{"compound": "AgHg2GaSe3S", "space_group": "Cm", "method": "r2SCAN", "lattice parameter along the a axis [Å]": 8.528, "cell length b [Å]": 8.526, "c-axis lattice parameter [Å]": 7.144, "density ρ [g/cc]": 6.695, "mean nearest-neighbour (NN) spacing [Å]": 2.448, "angle between the a and c axes of the conventional cell [°]": 125.9}
{"compound": "Li2MgNi3H9", "space_group": "P-3m1", "system": "(0001) in-plane biaxial strain of +3%", "method": "r2SCAN", "lattice parameter along the a axis [Å]": 4.731, "c-axis lattice parameter [Å]": 5.487, "density ρ [g/cc]": 3.486, "mean nearest-neighbour (NN) spacing [Å]": 1.762, "shortest Li–neighbor distance in the first coordination shell [Å]": 2.230, "longest Li bond length in the first coordination shell [Å]": 2.367}
{"compound": "BaMgAg2V2O8", "space_group": "P-3", "method": "HSE06", "lattice parameter along the a axis [Å]": 5.520, "c-axis lattice parameter [Å]": 7.260, "density ρ [g/cc]": 5.263, "mean nearest-neighbour (NN) spacing [Å]": 1.904, "shortest Ag–neighbor distance in the first coordination shell [Å]": 2.356, "longest Ag bond length in the first coordination shell [Å]": 2.435}
{"compound": "CoNiSi", "space_group": "Pnma", "method": "r2SCAN", "lattice parameter along the a axis [Å]": 4.930, "cell length b [Å]": 3.650, "c-axis lattice parameter [Å]": 6.987, "density ρ [g/cc]": 7.699, "mean nearest-neighbour (NN) spacing [Å]": 2.285, "shortest Co–neighbor distance in the first coordination shell [Å]": 2.296, "expt.": "a = 4.964 Å (powder, Guinier X-ray diffraction, on the paper's own axes)"}
{"compound": "VMoN2", "space_group": "Pmm2", "method": "r2SCAN", "lattice parameter along the a axis [Å]": 2.737, "cell length b [Å]": 2.813, "c-axis lattice parameter [Å]": 4.852, "density ρ [g/cc]": 7.774, "mean nearest-neighbour (NN) spacing [Å]": 2.107}
{"compound": "YScC3N6", "space_group": "Cm", "method": "r2SCAN", "lattice parameter along the a axis [Å]": 13.93, "cell length b [Å]": 3.661, "c-axis lattice parameter [Å]": 5.146, "density ρ [g/cc]": 3.229, "mean nearest-neighbour (NN) spacing [Å]": 1.412, "angle between the a and c axes of the conventional cell [°]": 95.61}
{"compound": "Mg2Ni2Si3", "space_group": "C2/m", "system": "at p = 2 GPa", "method": "r2SCAN", "lattice parameter along the a axis [Å]": 9.118, "cell length b [Å]": 3.754, "c-axis lattice parameter [Å]": 6.247, "density ρ [g/cc]": 4.349, "mean nearest-neighbour (NN) spacing [Å]": 2.364, "shortest Si–neighbor distance in the first coordination shell [Å]": 2.288}
{"compound": "H2Ca2O3", "space_group": "P-3m1", "system": "+1.6% uniaxial strain along [11-20]", "method": "r2SCAN+rVV10", "lattice parameter along the a axis [Å]": 3.475, "c-axis lattice parameter [Å]": 7.856, "density ρ [g/cc]": 2.605, "mean nearest-neighbour (NN) spacing [Å]": 1.563, "shortest Ca–neighbor distance in the first coordination shell [Å]": 2.333, "longest Ca bond length in the first coordination shell [Å]": 2.451}
{"compound": "Lu3AlO6", "space_group": "Cmc21", "system": "+2.4% biaxial strain in the (100) plane", "method": "HSE06", "lattice parameter along the a axis [Å]": 8.584, "cell length b [Å]": 11.13, "c-axis lattice parameter [Å]": 5.413, "density ρ [g/cc]": 8.318, "mean nearest-neighbour (NN) spacing [Å]": 1.988, "shortest Lu–neighbor distance in the first coordination shell [Å]": 2.177}
{"compound": "hexagonal diamond silicon", "method": "r2SCAN", "lattice parameter along the a axis [Å]": 3.832, "c-axis lattice parameter [Å]": 6.342, "density ρ [g/cc]": 2.313, "mean nearest-neighbour (NN) spacing [Å]": 2.353, "expt.": "a = 3.8, c = 6.28 Å (δ-Si, α-La type, decompressed from β-Si); Si (amorphous): density 2.32 g/cm³ (300 K)"}
{"compound": "C26H20N2O4S4", "space_group": "C2/c", "method": "rVV10", "lattice parameter along the a axis [Å]": 7.295, "cell length b [Å]": 7.726, "c-axis lattice parameter [Å]": 42.58, "density ρ [g/cc]": 1.532, "mean nearest-neighbour (NN) spacing [Å]": 1.223, "angle between the a and c axes of the conventional cell [°]": 92.91, "expt.": "a = 7.471, b = 7.748, c = 43.819 Å (293 K, X-ray diffraction, on the paper's own axes)"}
{"compound": "C6H3F3", "space_group": "C2/c", "method": "r2SCAN+D3(BJ)", "lattice parameter along the a axis [Å]": 8.130, "cell length b [Å]": 10.76, "c-axis lattice parameter [Å]": 7.127, "density ρ [g/cc]": 1.702, "mean nearest-neighbour (NN) spacing [Å]": 1.210, "angle between the a and c axes of the conventional cell [°]": 124.2, "expt.": "a = 7.424, b = 11.59, c = 7.047 Å (single crystal, 233 K, single-crystal X-ray diffraction, on the paper's own axes)"}
{"compound": "CO2-III", "space_group": "Cmce", "system": "at 6 GPa", "method": "HSE06+D3", "lattice parameter along the a axis [Å]": 4.921, "cell length b [Å]": 4.455, "c-axis lattice parameter [Å]": 6.103, "density ρ [g/cc]": 2.185, "mean nearest-neighbour (NN) spacing [Å]": 1.159, "shortest O–neighbor distance in the first coordination shell [Å]": 1.159, "expt.": "CO2 (solid, Pa-3) at ambient pressure: density 1.53 g/cm³"}
{"compound": "Zn2Cd2SSeTe2", "space_group": "Amm2", "system": "(001) in-plane biaxial strain of -1.6%", "method": "PBEsol", "lattice parameter along the a axis [Å]": 4.133, "cell length b [Å]": 8.414, "c-axis lattice parameter [Å]": 12.31, "density ρ [g/cc]": 5.601, "mean nearest-neighbour (NN) spacing [Å]": 2.498, "shortest S–neighbor distance in the first coordination shell [Å]": 2.403}
{"compound": "Ti7Mo6", "space_group": "R-3m", "system": "+1.5% biaxial strain in the (0001) plane", "method": "r2SCAN", "lattice parameter along the a axis [Å]": 5.224, "c-axis lattice parameter [Å]": 27.99, "density ρ [g/cc]": 6.860, "mean nearest-neighbour (NN) spacing [Å]": 2.665, "shortest Ti–neighbor distance in the first coordination shell [Å]": 2.383, "longest Ti bond length in the first coordination shell [Å]": 3.253}
{"compound": "Mg2In4AlZnSn4", "space_group": "I222", "system": "(010) in-plane biaxial strain of -1%", "method": "r2SCAN", "lattice parameter along the a axis [Å]": 6.420, "cell length b [Å]": 6.529, "c-axis lattice parameter [Å]": 14.01, "density ρ [g/cc]": 6.082, "mean nearest-neighbour (NN) spacing [Å]": 2.909, "shortest In–neighbor distance in the first coordination shell [Å]": 2.958}
{"compound": "full-Heusler MnCo2Sn", "system": "(111) in-plane biaxial strain of +1.5%", "method": "PBEsol", "lattice parameter along the a axis [Å]": 5.943, "density ρ [g/cc]": 9.228, "mean nearest-neighbour (NN) spacing [Å]": 2.527, "shortest Co–neighbor distance in the first coordination shell [Å]": 2.522, "longest Co bond length in the first coordination shell [Å]": 2.590, "perpendicular strain ε_⊥ along the (111) normal [%]": -0.864, "expt.": "unstrained MnCo2Sn (Fm-3m): a = 6.003 Å (powder XRD)"}
{"compound": "Al7As4Sb3", "space_group": "R3", "system": "+1.6% uniaxial strain along [0001]", "method": "HSE06", "lattice parameter along the a axis [Å]": 10.98, "c-axis lattice parameter [Å]": 10.36, "density ρ [g/cc]": 3.934, "mean nearest-neighbour (NN) spacing [Å]": 2.514, "shortest Sb–neighbor distance in the first coordination shell [Å]": 2.640, "longest Sb bond length in the first coordination shell [Å]": 2.672}
{"compound": "HI3", "space_group": "P21/m", "system": "at 6 GPa", "method": "HSE06+D3", "lattice parameter along the a axis [Å]": 5.357, "cell length b [Å]": 3.904, "c-axis lattice parameter [Å]": 10.63, "density ρ [g/cc]": 5.816, "mean nearest-neighbour (NN) spacing [Å]": 2.141, "shortest I–neighbor distance in the first coordination shell [Å]": 1.631}
{"compound": "LiRhSe2", "space_group": "P-3m1", "system": "at p = 4 GPa", "method": "PBEsol", "lattice parameter along the a axis [Å]": 3.727, "density ρ [g/cc]": 6.753, "mean nearest-neighbour (NN) spacing [Å]": 2.516}
{"compound": "UIrSi", "space_group": "Pnma", "system": "(001) in-plane biaxial strain of +1.5%", "method": "PBEsol", "lattice parameter along the a axis [Å]": 6.711, "cell length b [Å]": 4.288, "c-axis lattice parameter [Å]": 7.306, "density ρ [g/cc]": 14.48, "mean nearest-neighbour (NN) spacing [Å]": 2.586, "shortest U–neighbor distance in the first coordination shell [Å]": 2.788}
{"compound": "PbO2", "space_group": "Pnma", "method": "r2SCAN", "lattice parameter along the a axis [Å]": 8.099, "cell length b [Å]": 3.522, "c-axis lattice parameter [Å]": 5.643, "density ρ [g/cc]": 9.871, "mean nearest-neighbour (NN) spacing [Å]": 2.216, "expt.": "PbO2 (P42/mnm): density 9.3 g/cm³ (specific gravity)"}
{"compound": "C26H10F2N4S2", "space_group": "P-1", "system": "at p = 4 GPa", "method": "HSE06+D3", "lattice parameter along the a axis [Å]": 6.571, "cell length b [Å]": 7.452, "c-axis lattice parameter [Å]": 8.717, "density ρ [g/cc]": 1.899, "mean nearest-neighbour (NN) spacing [Å]": 1.214, "shortest H–neighbor distance in the first coordination shell [Å]": 1.074, "expt.": "C26H10F2N4S2 (P-1): a = 7.161, b = 7.949, c = 9.108 Å (on the paper's own axes)"}
{"compound": "Ir8Ni", "space_group": "I4/mmm", "method": "r2SCAN", "lattice parameter along the a axis [Å]": 8.106, "c-axis lattice parameter [Å]": 3.825, "density ρ [g/cc]": 21.10, "mean nearest-neighbour (NN) spacing [Å]": 2.698, "shortest Ni–neighbor distance in the first coordination shell [Å]": 2.698, "longest Ni bond length in the first coordination shell [Å]": 2.706}
{"compound": "Nb4MoSi3C8", "space_group": "P3m1", "system": "(0001) in-plane biaxial strain of -0.8%", "method": "r2SCAN", "lattice parameter along the a axis [Å]": 3.196, "c-axis lattice parameter [Å]": 22.53, "density ρ [g/cc]": 5.398, "mean nearest-neighbour (NN) spacing [Å]": 1.975, "shortest Si–neighbor distance in the first coordination shell [Å]": 1.913, "longest Si bond length in the first coordination shell [Å]": 1.942}
{"compound": "NpIr2Si2", "space_group": "P4/nmm", "system": "uniaxial strain ∥ [001]: +0.75%", "method": "PBEsol", "remark": "not the ground state", "lattice parameter along the a axis [Å]": 4.071, "c-axis lattice parameter [Å]": 9.886, "density ρ [g/cc]": 13.74, "mean nearest-neighbour (NN) spacing [Å]": 2.527, "shortest Np–neighbor distance in the first coordination shell [Å]": 3.088, "longest Np bond length in the first coordination shell [Å]": 3.255}
{"compound": "RbScGaF7", "space_group": "Amm2", "method": "HSE06", "lattice parameter along the a axis [Å]": 3.985, "cell length b [Å]": 6.372, "c-axis lattice parameter [Å]": 10.76, "density ρ [g/cc]": 4.051, "mean nearest-neighbour (NN) spacing [Å]": 2.079, "shortest Rb–neighbor distance in the first coordination shell [Å]": 2.819}
{"compound": "C5H7N3O3", "space_group": "P21/c", "method": "r2SCAN+D3(BJ)", "remark": "doubtful: two programs disagree under rVV10", "lattice parameter along the a axis [Å]": 3.964}
{"compound": "Ca2Nb2O7 (calcium pyroniobate)", "space_group": "C2/m", "method": "HSE06", "lattice parameter along the a axis [Å]": 6.749, "cell length b [Å]": 9.712, "c-axis lattice parameter [Å]": 5.486, "density ρ [g/cc]": 3.558, "mean nearest-neighbour (NN) spacing [Å]": 1.931, "angle between the a and c axes of the conventional cell [°]": 101.2, "expt.": "Ca2Nb2O7 (P21): density 4.39 g/cm³"}
{"compound": "C6H8N2O2", "space_group": "P21/c", "system": "at p = 2 GPa", "method": "r2SCAN+D3(BJ)", "lattice parameter along the a axis [Å]": 3.714, "cell length b [Å]": 8.695, "c-axis lattice parameter [Å]": 8.653, "density ρ [g/cc]": 1.693, "mean nearest-neighbour (NN) spacing [Å]": 1.161, "shortest N–neighbor distance in the first coordination shell [Å]": 1.285, "expt.": "C6H8N2O2 (P21/c): a = 3.997, b = 8.918, c = 8.925 Å (single crystal, 173 K, single-crystal X-ray diffraction, on the paper's own axes)"}
{"compound": "Pd2BiTe3", "space_group": "P-3m1", "method": "r2SCAN", "lattice parameter along the a axis [Å]": 8.184, "c-axis lattice parameter [Å]": 5.314, "density ρ [g/cc]": 8.669, "mean nearest-neighbour (NN) spacing [Å]": 2.714}
{"compound": "CdSc2Zr", "space_group": "P4/mmm", "method": "r2SCAN", "lattice parameter along the a axis [Å]": 3.298, "c-axis lattice parameter [Å]": 8.434, "density ρ [g/cc]": 5.314, "mean nearest-neighbour (NN) spacing [Å]": 3.119, "shortest Zr–neighbor distance in the first coordination shell [Å]": 3.195, "longest Zr bond length in the first coordination shell [Å]": 3.298}